Simulation summary

- AlGaO$_{3}$ (Cm), (100) in-plane biaxial strain of +3%: PBEsol d$_{max}$ from Ga to its first coordination shell 2.092 angstrom, relative change in the (100) interplanar spacing -3.517 %
- AlGa$_{3}$In$_{2}$Sb$_{6}$ (P3m1): LDA calculated bandgap energy 0.00 eV
- C$_{5}$HfTa$_{2}$V$_{2}$ (Immm), (010) in-plane biaxial strain of +1.6%: PBEsol calculated bandgap energy 0.00 eV
- 1T-S$_{2}$Sn, (0001) in-plane biaxial strain of +1%: PET-OMAD-S+D3(BJ) (machine-learned potential) E$_{strained}$ − E$_{unstrained}$ 1.899 meV per atom, average in-plane stress (σ$_{xx}$ + σ$_{yy}$)/2 (tensile > 0) 1.402 GPa
- ordered Sc$_{0.6}$In$_{0.4}$N (R-3m): PBEsol hole effective mass (harmonic mean over directions) 0.400 mₑ
- KScNb2O6 (Amm2): PW91 (remark: doubtful: it includes the strain energy of another functional's geometry) formation energy from the elements -2.67 eV per atom
- GeSc$_{4}$Te$_{7}$ (P-3m1): r²SCAN+rVV10 frequency of the lowest Γ-point optical mode (negative values denote imaginary frequencies) 16.07 cm⁻¹
- ordered Hf$_{0.5}$Ti$_{0.5}$C (Cmmm): PBE volume 12.2 Å3/atom
- InP: GW (G₀W₀@PBE) calculated E$_{g}$ (direct) 0.888 eV; vs observed: band gap = 1.34 eV (zincblende, 300 K, direct)
- B$_{2}$N$_{4}$ScY (P4/mmm): PBEsol calculated bandgap energy 0.00 eV
- cubic PbTiO3 (Pm-3m), started as Pmmm: PBEsol (remark: without LO-TO splitting) ω$_{max}$(Γ) 487 cm⁻¹; vs observed: PbTiO3 (tetragonal perovskite, P4mm): highest zone-centre phonon = 626.8 cm⁻¹ (ceramic, 300 K, unpolarised Raman)
- ordered Hg$_{0.5}$Zn$_{0.5}$S (P3m1), (11-20) in-plane biaxial strain of +2%: r2SCAN relative change in the (11-20) interplanar spacing -2.021 %